First-principles data

Q: What does DFT-LDA give for PbSi5C6 (C222)?
A: The cell volume per atom is 11.1 A^3/atom.

Task: estimate the GGA-PBEsol result for ordered Ge₀.₅Si₅.₅C (R3m, no. 160) (-1.6% uniaxial strain along [0001]).
Answer: cell volume per atom 17.1 A^3/atom

Q: What does GFN1-xTB (tight binding) give for titanium (Fddd, no. 70) (remark: doubtful: it relaxed to a cell whose proportions differ from the given one's by over 8%)?
A: The cell volume per atom is 18.7 A^3/atom.
Experimentally, Ti (P63/mmc) has a volume of 17.64 Å³/atom (diffraction).

Q: What does DFT-LDA give for TiMoS4 (R3m) (-2.4% uniaxial strain along [1-100])?
A: The cell volume per atom is 16.8 A^3/atom.

Q: What does BEEF-vdW give for Cu₃Sn (P6₃/mmc, no. 194)?
A: The cell volume per atom is 15.0 A^3/atom.
Measurements on Cu3Sn (Cmcm) find a volume of 14.29 Å³/atom (293 K, diffraction).

Q: What does rVV10 give for α-oxygen (O) (at 1.5 GPa)?
A: The cell volume per atom is 14.6 A^3/atom.

Q: What does SevenNet-0 (machine-learned potential) give for Zr₂InN (R-3m, no. 166)?
A: The cell volume per atom is 17.8 A^3/atom.

Q: What does HSE give for Ta₂HfW₅ (Pmm2, no. 25)?
A: The cell volume per atom is 17.1 A^3/atom.

Task: estimate the GGA-PBEsol result for BaCa₂SeO₆ (R-3, no. 148) (-2% biaxial strain in the (0001) plane).
Answer: cell volume per atom 13.7 A^3/atom

Q: What does r²SCAN give for AgCuMnSiTe₄ (I-4, no. 82)?
A: The cell volume per atom is 28.9 A^3/atom.

Q: What does HSE give for In₄N₂PAs (I-4, no. 82) (-1.5% biaxial strain in the (001) plane)?
A: The cell volume per atom is 20.2 A^3/atom.

Task: estimate the r²SCAN result for CsRbThBaS₄ (P2/m, no. 10).
Answer: cell volume per atom 33.2 A^3/atom